First-principles data

ScHf3Zr (space group Cm, #8) was studied in rev-vdW-DF2, where its V/N equals 22.5 A^3/atom. CsMgAgS2 (space group Cmme, #67) (-3% biaxial strain in the (010) plane) was studied in PET-OMAD-S+D3(BJ) (machine-learned potential), where its V/N equals 23.6 A^3/atom. AgHf2Ti (space group P4/mmm, #123) was studied in MACE-MPA-0 (machine-learned potential), where its V/N equals 19.8 A^3/atom. MgZnS2 (space group P3m1, #156) (+2.4% biaxial strain in the (0001) plane) was studied in PET-OMat-S+D3(BJ) (machine-learned potential), where its V/N equals 21.4 A^3/atom. MgCdZnSe2S (space group P1, #1) was studied in DFT-HSE06, where its V/N equals 24.9 A^3/atom. BaSr3SSe3 (space group Pmmm, #47) was studied in DFT-PBEsol, where its V/N equals 30.3 A^3/atom. Within DFT-PBEsol, KRhSe2 (space group R3m) (+1.5% biaxial strain in the (0001) plane) is found to have a V/N of 22.8 A^3/atom. In experiments on LiH (Fm-3m), the volume is 8.45 Å³/atom (diffraction). LiH (lithium hydride) (space group R3m, #160) was studied in DFT-r2SCAN, where its V/N equals 8.2 A^3/atom. Within DFT-r2SCAN, LiAlS2O8 (space group C2/m) is found to have a V/N of 10.8 A^3/atom. In the lab, unstrained CdTe (F-43m) shows a volume of 34.01 Å³/atom (diffraction). zinc-blende cadmium(II) telluride (space group F-43m, #216) (+1% uniaxial strain along [001]) was studied in DFT-PBEsol, where its V/N equals 34.3 A^3/atom. PbH2CdO2Cl2 (space group P3m1, #156) was studied in DFT-PBEsol, where its V/N equals 16.2 A^3/atom. TiWCoCu (space group Pmmm, #47) (+2% uniaxial strain along [001]) was studied in optB88-vdW, where its V/N equals 13.5 A^3/atom. LiScAlBiO6 (space group R3) (-1.5% uniaxial strain along [1-100]) was studied in AM05, where its V/N equals 11.1 A^3/atom. ScRhAu2 (space group P4/mmm) (-1.5% uniaxial strain along [110]) was studied in PET-MAD-S 1.6 (machine-learned potential), where its V/N equals 16.6 A^3/atom. Sb4Se4TeS (space group P2/m) (-1% biaxial strain in the (001) plane) was studied in rVV10, where its V/N equals 28.4 A^3/atom. Within vdW-DF3-opt2, Cd2GeTe4 (space group I-4, #82) is found to have a V/N of 32.9 A^3/atom. Within DFT-r2SCAN, Pd5Co (space group P4/mmm) (remark: not the ground state) is found to have a V/N of 14.4 A^3/atom. Within rVV10, Nb3Se2Te4 (space group P3m1, #156) (at 2 GPa) is found to have a V/N of 25.6 A^3/atom. Ni2PdSn (space group P6_3/mmc, #194) was studied in DFT-HSE06, where its V/N equals 14.3 A^3/atom. SnGe2SiTe8 (space group P-4, #81) was studied in DFT-PBEsol (remark: doubtful: it relaxed to a cell whose proportions differ from the given one's by over 8%), where its V/N equals 33.4 A^3/atom. Experimentally, NaGaO2 (Pna21) has a volume of 13.12 Å³/atom (diffraction). Within DFT-r2SCAN, NaGaO2 (space group I-42d) is found to have a V/N of 12.8 A^3/atom. BeGaB (space group F-43m, #216) was studied in AM05, where its V/N equals 10.2 A^3/atom. Within WC, MgZrAuZn (space group F-43m, #216) is found to have a V/N of 17.7 A^3/atom. L21 TiRu2Sn was studied in SOGGA11, where its V/N equals 15.8 A^3/atom.